According to PBEsol, tetragonal Zr3GeO8 in I-42m has an elastic stiffness coefficient c33 of 338.9 GPa, an elastic stiffness coefficient c44 of 30.86 GPa, a ν (Hill average) of 0.361, a longitudinal wave velocity of the polycrystalline aggregate of 7.083 km/s, a v_t (polycrystal) of 3.301 km/s and a θ_D from the mean sound velocity of 499.6 K. At the PBEsol level, rhombohedral scandium bismuth iron oxide (ScBi2FeO6) in R3 (remark: not the ground state) shows an elastic stiffness coefficient c33 of 136.2 GPa, an elastic stiffness coefficient c44 of 39.86 GPa, a maximum local spin moment of 3.682 Bohr magnetons, a ν (Hill average) of 0.327, a longitudinal wave velocity of the polycrystalline aggregate of 4.607 km/s and a v_t (polycrystal) of 2.334 km/s. According to PBEsol, rhombohedral scandium gold oxide (ScAuO2) in R-3m (under 10 GPa pressure) has an elastic stiffness coefficient c33 of 469.1 GPa, an elastic stiffness coefficient c44 of 10.10 GPa and a ν (Hill average) of 0.407. At the PBE level, trigonal tellurium in P3_121 shows an elastic stiffness coefficient c33 of 65.51 GPa, an elastic stiffness coefficient c44 of 30.39 GPa, a ν (Hill average) of 0.213, a longitudinal wave velocity of the polycrystalline aggregate of 2.623 km/s, a v_t (polycrystal) of 1.584 km/s and a θ_D from the mean sound velocity of 160.0 K. When it is measured, the C33 is 70.8 GPa (single crystal), the C44 is 31.2 GPa (trigonal, single crystal, constant electric field), the Poisson's ratio is 0.33 (hexagonal), the longitudinal speed of sound is 2610 m/s (hexagonal, 293 K), the transverse speed of sound is 1.41 km/s (polycrystal, 98% dense, ultrasonic pulse-echo) and the Debye temperature is 153 K (low-temperature value). At the PBEsol level, wurtzite CdSe in P63mc shows an elastic stiffness coefficient c33 of 82.41 GPa, an elastic stiffness coefficient c44 of 12.68 GPa, a ν (Hill average) of 0.370, a longitudinal wave velocity of the polycrystalline aggregate of 3.575 km/s, a v_t (polycrystal) of 1.622 km/s and a θ_D from the mean sound velocity of 178.8 K. In the lab, it shows a C33 of 83.6 GPa (hexagonal), a C44 of 13.17 GPa (hexagonal, single crystal, constant electric field), a Poisson's ratio of 0.38 (polycrystal, 295 K, from pulse-echo speeds of sound), a longitudinal speed of sound of 3.86 km/s (300 K), a transverse speed of sound of 1.54 km/s (300 K) and a Debye temperature of 181 K. At the PBEsol level, InAlN2 in P3m1 shows an elastic stiffness coefficient c33 of 311.4 GPa, an elastic stiffness coefficient c44 of 59.84 GPa, a ν (Hill average) of 0.305, an estimated Vickers hardness (empirical correlation) of 10.97 GPa, a longitudinal wave velocity of the polycrystalline aggregate of 6.890 km/s and a v_t (polycrystal) of 3.648 km/s. At the RPBE+D3 level, wurtzite AlP in P63mc shows an elastic stiffness coefficient c33 of 181.0 GPa and an elastic stiffness coefficient c44 of 37.11 GPa. At the PBE level, wurtzite lithium iodide shows an elastic stiffness coefficient c33 of 23.29 GPa, an elastic stiffness coefficient c44 of 4.82 GPa, a ν (Hill average) of 0.339, a longitudinal wave velocity of the polycrystalline aggregate of 2.551 km/s, a v_t (polycrystal) of 1.260 km/s and a θ_D from the mean sound velocity of 130.7 K. In experiments on LiI (Fm-3m), the longitudinal speed of sound is 2.846 km/s (isotropic speed), the transverse speed of sound is 1.608 km/s (isotropic speed) and the Debye temperature is 200.5 K (calorimetric, low-temperature heat capacity). In experiments on LiI (NaCl structure, Fm-3m), the Poisson's ratio is 0.262 (polycrystal, 298 K, Voigt-Reuss-Hill average of single-crystal constants, from single-crystal elastic constants). According to WC, tetragonal lithium silver tin antimonide (LiAgSnSb2) in P-4m2 has an elastic stiffness coefficient c33 of 53.34 GPa and an elastic stiffness coefficient c44 of 16.84 GPa. According to LDA, InAl2P3 in P3m1 (on the lattice of InAl2As3) has an elastic stiffness coefficient c33 of 117.3 GPa and an elastic stiffness coefficient c44 of 35.50 GPa. At the PBEsol level, GaInN2 in R-3m shows an elastic stiffness coefficient c33 of 413.9 GPa, an elastic stiffness coefficient c44 of 107.5 GPa, a ν (Hill average) of 0.302, a longitudinal wave velocity of the polycrystalline aggregate of 6.319 km/s, a v_t (polycrystal) of 3.365 km/s and a θ_D from the mean sound velocity of 503.6 K. At the GFN1-xTB (tight binding) level, trigonal SiGe in P3m1 shows an elastic stiffness coefficient c33 of 146.2 GPa and an elastic stiffness coefficient c44 of 31.83 GPa. According to LDA, trigonal MgGeN2 (magnesium germanium nitride) in P3m1 (using the MgSiN2 cell parameters) has an elastic stiffness coefficient c33 of 401.0 GPa, an elastic stiffness coefficient c44 of 52.58 GPa, a ν (Hill average) of 0.327, a longitudinal wave velocity of the polycrystalline aggregate of 8.095 km/s, a v_t (polycrystal) of 4.101 km/s and a θ_D from the mean sound velocity of 621.3 K. According to RPBE, rutile-type zirconia has an elastic stiffness coefficient c33 of 417.8 GPa, an elastic stiffness coefficient c44 of 90.62 GPa and a ν (Hill average) of 0.287. In the lab, ZrO2 (monoclinic, P21/c) shows a Poisson's ratio of 0.3 (ceramic). According to PBEsol, rhombohedral NaPF6 (sodium hexafluorophosphate) in R-3 has an elastic stiffness coefficient c33 of 27.78 GPa, an elastic stiffness coefficient c44 of 16.56 GPa, a longitudinal wave velocity of the polycrystalline aggregate of 2.859 km/s, a v_t (polycrystal) of 1.857 km/s and a θ_D from the mean sound velocity of 256.6 K. At the LDA level, tetragonal Cs2TiBrI5 in I4mm shows an elastic stiffness coefficient c33 of 23.53 GPa and an elastic stiffness coefficient c44 of 11.58 GPa. According to WC, rhombohedral MgSnN2 (magnesium tin nitride) in R-3m has an elastic stiffness coefficient c33 of 321.8 GPa, an elastic stiffness coefficient c44 of 99.80 GPa, a ν (Hill average) of 0.193, a longitudinal wave velocity of the polycrystalline aggregate of 7.225 km/s, a v_t (polycrystal) of 4.455 km/s and a θ_D from the mean sound velocity of 647.3 K. At the WC level, tetragonal strontium selenide (SrSe2) in I4/mcm shows an elastic stiffness coefficient c33 of 74.81 GPa, an elastic stiffness coefficient c44 of 25.87 GPa, a ν (Hill average) of 0.269, a longitudinal wave velocity of the polycrystalline aggregate of 4.046 km/s, a v_t (polycrystal) of 2.275 km/s and a θ_D from the mean sound velocity of 251.0 K. According to PBE, Cu2GaAlO4 in P-3m1 has an elastic stiffness coefficient c33 of 485.7 GPa, an elastic stiffness coefficient c44 of 33.82 GPa, a ν (Hill average) of 0.313, a longitudinal wave velocity of the polycrystalline aggregate of 6.726 km/s, a v_t (polycrystal) of 3.510 km/s and a θ_D from the mean sound velocity of 528.2 K. At the PBE level, defect chalcopyrite CdGa2Se4 in I-4 shows an elastic stiffness coefficient c33 of 47.61 GPa, an elastic stiffness coefficient c44 of 26.56 GPa, a ν (Hill average) of 0.255, a longitudinal wave velocity of the polycrystalline aggregate of 3.367 km/s, a v_t (polycrystal) of 1.931 km/s and a θ_D from the mean sound velocity of 212.8 K. At the PBEsol level, rhombohedral Ba2F3Cl in R3m shows an elastic stiffness coefficient c33 of 54.27 GPa, an elastic stiffness coefficient c44 of 7.84 GPa, a ν (Hill average) of 0.338, a longitudinal wave velocity of the polycrystalline aggregate of 3.580 km/s, a v_t (polycrystal) of 1.773 km/s and a θ_D from the mean sound velocity of 206.9 K. According to PBEsol, rhombohedral cadmium tin sulfide (CdSnS2) in R-3m has an elastic stiffness coefficient c33 of 94.68 GPa, an elastic stiffness coefficient c44 of 31.58 GPa, a ν (Hill average) of 0.330, a longitudinal wave velocity of the polycrystalline aggregate of 4.412 km/s, a v_t (polycrystal) of 2.225 km/s and a θ_D from the mean sound velocity of 265.9 K. According to PBEsol, trigonal gallium aluminum phosphide (GaAl2P3) in P3m1 has an elastic stiffness coefficient c33 of 168.8 GPa, an elastic stiffness coefficient c44 of 42.16 GPa, a ν (Hill average) of 0.265, an estimated Vickers hardness (empirical correlation) of 7.235 GPa, a longitudinal wave velocity of the polycrystalline aggregate of 7.136 km/s and a v_t (polycrystal) of 4.034 km/s. At the PBEsol level, rutile germanium dioxide in P4_2/mnm shows an elastic stiffness coefficient c33 of 535.9 GPa, an elastic stiffness coefficient c44 of 141.8 GPa, a ν (Hill average) of 0.258, a longitudinal wave velocity of the polycrystalline aggregate of 8.124 km/s, a v_t (polycrystal) of 4.637 km/s and a θ_D from the mean sound velocity of 726.3 K. As measured, it has a C33 of 599.4 GPa (rutile structure, 298 K), a C44 of 161.5 GPa (rutile structure, 298 K), a Poisson's ratio of 0.26 (tetragonal), a longitudinal speed of sound of 8.56 km/s (rutile, 298 K), a transverse speed of sound of 4.85 km/s (rutile, polycrystal) and a Debye temperature of 870 K (tetragonal).